Task: estimate the PBE0@PBE result for β-lutetium pyrosilicate (uniaxial [100] strain of -1.2%).
Answer: calculated smallest direct gap 7.483 eV
When unstrained Lu2Si2O7 (C2/m) is measured, the optical gap is 7.15 eV (10 K, exciton peak in synchrotron VUV luminescence excitation).

Q: What does HSE06@PBE give for SnSe₂ (tin diselenide) (Ibam, #72) (uniaxial [100] strain of +1.5%, laterally clamped) (remark: doubtful: the k-points may have missed a band edge, or a crossing of bands)?
A: The calculated smallest direct gap is 2.401 eV.
In experiments on unstrained SnSe2 (CdI2 type, P-3m1), the smallest direct gap is 1.97 eV (single crystal, 77 K, allowed direct transitions, optical absorption edge).

Task: estimate the HSE06 result for Cs2LaYZn2Te6 (C2/m) (+2% uniaxial strain along [001]).
Answer: calculated smallest direct gap 2.291 eV

Q: What does r²SCAN give for Mg5ZnO6 (C2/m)?
A: The calculated smallest direct gap is 4.238 eV.

Task: estimate the HSEsol result for Ti2Ni2AlP (R3m).
Answer: calculated smallest direct gap 0.662 eV

Q: What does HSE06 give for Zn2PBr (P3m1)?
A: The calculated smallest direct gap is 0.491 eV.

Q: What does r²SCAN give for HgZnS2 (Cm) (-0.75% biaxial strain in the (010) plane)?
A: The calculated smallest direct gap is 0.941 eV.

Task: estimate the GW (G₀W₀@PBE) result for tetragonal lead titanate.
Answer: calculated smallest direct gap 4.406 eV

Q: What does WC give for YAlN₂ (P3m1, #156)?
A: The calculated smallest direct gap is 2.396 eV.

Q: What does PBE+D3(BJ) give for WSe₃ (tungsten triselenide) (P4/ncc, #130) (-1.5% equibiaxial strain in (001), other strain components zero)?
A: The calculated smallest direct gap is 0.320 eV.

Task: estimate the HSEsol result for Ba₂SrSn₃O₉ (P4/mmm, #123).
Answer: calculated smallest direct gap 2.747 eV

Task: estimate the GLLB-SC result for sinoite (disilicon dinitride oxide) (uniaxial [100] strain of -2%).
Answer: calculated smallest direct gap 8.062 eV

Task: estimate the HSE06@PBE result for Ga₄PAs₃ (P3m1, #156) (at 3 GPa).
Answer: calculated smallest direct gap 1.429 eV
When Ga4PAs3 (alloy, F-43m) is measured, the band gap is 1.72 eV (film, photoluminescence).

Q: What does LDA give for SnGeSb₄Te₈ (P2/m, #10) (uniaxial [100] strain of -1.5%) (remark: doubtful: the gap is so narrow that the bands may be crossed or inverted)?
A: The calculated smallest direct gap is 0.137 eV.

Task: estimate the rev-vdW-DF2 result for SnPbSe₂ (Pmn2₁, #31).
Answer: calculated smallest direct gap 0.676 eV

Q: What does revTPSS give for Ge₃N₄ (germanium nitride) (I4̄3d, #220)?
A: The calculated smallest direct gap is 1.610 eV.

Q: What does GW (G₀W₀@PBE) give for rock-salt strontium telluride?
A: The calculated smallest direct gap is 3.682 eV.
Experiment gives it a smallest direct gap of 3.6 eV (optical spectroscopy).

Q: What does HSE06 give for NaBiTi₂O₆ (sodium bismuth titanate) (I4̄2m, #121)?
A: The calculated smallest direct gap is 3.600 eV.
Experimentally, Bi0.5Na0.5TiO3 (rhombohedral perovskite, R3c) has a band gap of 3.3 eV.

Task: estimate the LDA result for Y₂GeSiO₇ (Cm, #8) (uniaxial [001] strain of -1.5%).
Answer: calculated smallest direct gap 4.215 eV

Q: What does PBE give for Cs₂PdC₂ (P3̄m1, #164)?
A: The calculated smallest direct gap is 1.720 eV.

Q: What does HSE06@PBE give for CdZnSeTe (R3m, #160) (biaxially strained by +0.8% in the (0001) plane)?
A: The calculated smallest direct gap is 1.366 eV.

Task: estimate the HSE06@PBE result for PbFCl-type zirconium oxysulfide (uniaxial [110] strain of +1%).
Answer: calculated smallest direct gap 1.807 eV

Task: estimate the LDA result for In4Ga4S3Se5 (P3m1).
Answer: calculated smallest direct gap 0.515 eV

Task: estimate the HSE06@PBE result for KCaZrTaO6 (F-43m).
Answer: calculated smallest direct gap 4.611 eV

Task: estimate the HSE06@PBE result for Cd₅ZnS₅Se (P2, #3) (uniaxial [001] strain of -3%).
Answer: calculated smallest direct gap 1.938 eV

Task: estimate the revPBE+D3(BJ) result for Si₂GeO₆ (C2, #5) (biaxially strained by +0.75% in the (001) plane).
Answer: calculated smallest direct gap 4.764 eV

Task: estimate the HSE06@PBE result for Li₂NbBiO₆ (R3̄, #148).
Answer: calculated smallest direct gap 3.231 eV

Task: estimate the PBE result for SrTiO₃ (strontium titanate) (Pm3̄m, #221) (keeping the SrHfO₃ lattice).
Answer: calculated smallest direct gap 2.003 eV
Experimentally, unstrained SrTiO3 (cubic perovskite, Pm-3m) has a smallest direct gap of 3.75 eV (Γ-Γ).

Q: What does HSE06@PBE give for 2H-aluminum nitride (-1.5% equibiaxial strain in (0001), other strain components zero)?
A: The calculated smallest direct gap is 5.764 eV.
Experiment gives unstrained AlN (wurtzite, P63mc) a band gap of 6.23 eV (direct).

Q: What does HSE06@PBE give for Na3InF6 (Fm-3m) (at 5 GPa)?
A: The calculated smallest direct gap is 7.152 eV.

Q: What does HSE06@PBE give for Ge₄SSe₂Te (Pm, #6)?
A: The calculated smallest direct gap is 1.096 eV.

Task: estimate the HSE06@PBE result for a sheet of W2Se3Te (+1.5% uniaxial strain in its plane, at right angles to a shortest lattice vector).
Answer: calculated smallest direct gap 2.004 eV